With DFT (r2SCAN), we obtain for a VMoFe2(110) slab [P4/mmm] (7.7 Å slab) a vacuum work function of 4.7 eV.

With MACE-MPA-0 (machine-learned potential), we obtain for diamond cubic Si a V/N of 20 Å³/atom. In experiments on Si (Fd-3m), the volume is 20.02 Å³/atom (300 K, diffraction).

Calculations on Y substituting for Hf (site 1 of 2) in Hf3GeO8 [P2/m] (1 in 6) with DSH (remark: doubtful) yield a calculated max. energy gap near E_F of 4.092 eV.

With SevenNet-0 (machine-learned potential), we obtain for Ta_Ga in chalcopyrite CuGaSe2 [I-42d] (substitution level 1/10) a substitution energy E_sub of 1.1 eV.

Calculations on the (11-20) surface of ZrFeSb [P63mc] (10.8 Å film) with DFT (r2SCAN) yield a specific surface energy of 1.3 J m-2.

With PBEsol+D3, we obtain for neutral V_Se in a sheet of Mg2SeI2 (35-site supercell) an ionisation energy of 4.7 eV.

Calculations on an Y4Sc3(101) slab [I4/mmm] (6.8 Å slab) with DFT (r2SCAN) yield a vacuum work function of 3.1 eV.

Calculations on Ga_As in Sc10Sb3As3 [P-62m] (substitution level 1/6) with DFT (r2SCAN) yield a substitution energy E_sub of 1.2 eV.

With MACE-MPA-0 (machine-learned potential), we obtain for a Sc2Rh6B(111) slab [Fm-3m] (13.7 Å slab) a specific surface energy of 2.0 J m-2.

Calculations on InGa3 [I4/mmm] with DFT (r2SCAN) yield an enthalpy of formation of 0.1 eV per atom.

Calculations on Mo_Fe (site 1 of 3) in Fe5Ge3 [C2/c] (substitution level 1/20) with DFT (r2SCAN) yield a substitution energy E_sub of 0.4 eV.

Calculations on Sb_Te (next to 2 Nb and 1 V) in a sheet of Nb3VTe8 (12.5% Sb-doped) with DFT (PBEsol) (remark: not the ground state; doubtful) yield a vacuum work function of 4.5 eV.

With DFT (PBEsol), we obtain for Pb substituting for Sc (site 3 of 4) in Sc4GaAl2N7 [Cm] (1 in 12) a substitution energy E_sub of 7.8 eV.

Calculations on BaCa3Mg4Bi8 [I4mm] with DFT (r2SCAN) yield a ΔE_mix vs. P4/nmm BaMgBi2 and P4/nmm CaMgBi2 of 8.518 meV atom⁻¹.

With r2SCAN+D3(BJ), we obtain for neutral O_i in Ti6Bi2N [P-3m1] (27-site supercell) an average DOS within approximately ±0.4 eV of the Fermi level of 0.936 states/eV per atom.

With hybrid DFT (HSE06), we obtain for a Ba2MgH6(111) slab [Fm-3m] (9.2 Å slab) a specific surface energy of 0.3 J m-2.

Calculations on Al_Pt in Y4Rh3Pt [P4/mmm] (substitution level 1/4) with hybrid DFT (HSE06) yield an average DOS within approximately ±0.4 eV of the Fermi level of 0.431 states/eV per atom.

With DFT (PBEsol), we obtain for Ti3AuN [Pm-3m] an average DOS within approximately ±0.4 eV of the Fermi level of 0.858 states/eV per atom, a spin polarization near the Fermi level of 2.13 % and a largest local spin magnetic moment μ_spin of 0.035 μ_B.

Calculations on a CdTe(100) slab [Pnma] (14.1 Å slab) with DFT (r2SCAN) yield an ionisation energy of 5.8 eV. Experiment gives CdTe (F-43m) an ionisation energy of 5.8 eV.

With r2SCAN+rVV10, we obtain for a V3Cr2Ru(101) slab [P4/mmm] (11.0 Å slab) an average DOS within approximately ±0.2 eV of the Fermi level of 0.883 states/eV per atom.

Calculations on a neutral K vacancy (site 1 of 2) in K2SrThS4 [P2/m] (48-atom cell) with r2SCAN+rVV10 (remark: doubtful) yield a net spin magnetic moment per cell of 0.450 μ_B and a largest local spin magnetic moment μ_spin of 0.115 μ_B.

Calculations on the (111) surface of Ca2Rh [Fm-3m] (11.8 Å film) with HSEsol yield a vacuum work function of 2.7 eV.

With DFT (LDA), we obtain for S_F in CsCl-type KF (substitution level 1/16) a net spin magnetic moment per cell of 1 μ_B and a largest local spin magnetic moment μ_spin of 0.798 μ_B.

With hybrid DFT (HSE06), we obtain for Hf3TiS8 [R-3m] (remark: doubtful: it includes the strain energy of another functional's geometry) a ΔE_mix vs. Fd-3m TiS2 and Fd-3m HfS2 of 6.384 meV atom⁻¹.

With MACE-MPA-0 (machine-learned potential), we obtain for Cd2Hg4Zn6Te5Se7 [C2] an enthalpy of formation of -0.5 eV per atom.

Calculations on the (110) surface of Pt5Ag [P4/mmm] (9.8 Å film) with DFT (PBEsol) yield a specific surface energy of 2.1 J m-2.

With r2SCANh, we obtain for neutral V_Br in TlGeSbBr6 [P312] (27-site supercell) (remark: doubtful) a calculated max. energy gap near E_F of 1.490 eV.

With hybrid DFT (HSE06), we obtain for neutral Pd_Ir in IrPd2Zn5 [I4/mmm] (32-site supercell) an average DOS within approximately ±0.4 eV of the Fermi level of 0.218 states/eV per atom.

Calculations on YGaI2Cl2 [P-1] with rVV10 yield a D_calc of 3.804 g/cm^3, an avg. NN distance r_NN of 2.838 angstrom, an a of 7.767 angstrom, a b of 7.981 angstrom, a length of lattice vector c of 8.423 angstrom and an I–neighbour distance averaged over the 3 closest atoms of 3.163 angstrom.

Calculations on the (010) surface of Rb5H3Cl2 [C2/m] (6.5 Å film) with DFT (r2SCAN) (remark: doubtful: the cells may differ in a second way, such as a distortion that only some of them made, so their differences needn't come from the stated change) yield a calculated band gap of 3.2 eV.

With DFT (PBEsol), we obtain for SrLa4Te5 [I4/mmm] a min. optical phonon freq. at Γ (imag. as negative) of 24.84 cm-1.

With DFT (LDA), we obtain for P substituting for N in Zr5Al3N [P63/mcm] (1 in 4) (remark: doubtful: it includes the strain energy of another functional's geometry) a substitution energy E_sub of 2.3 eV.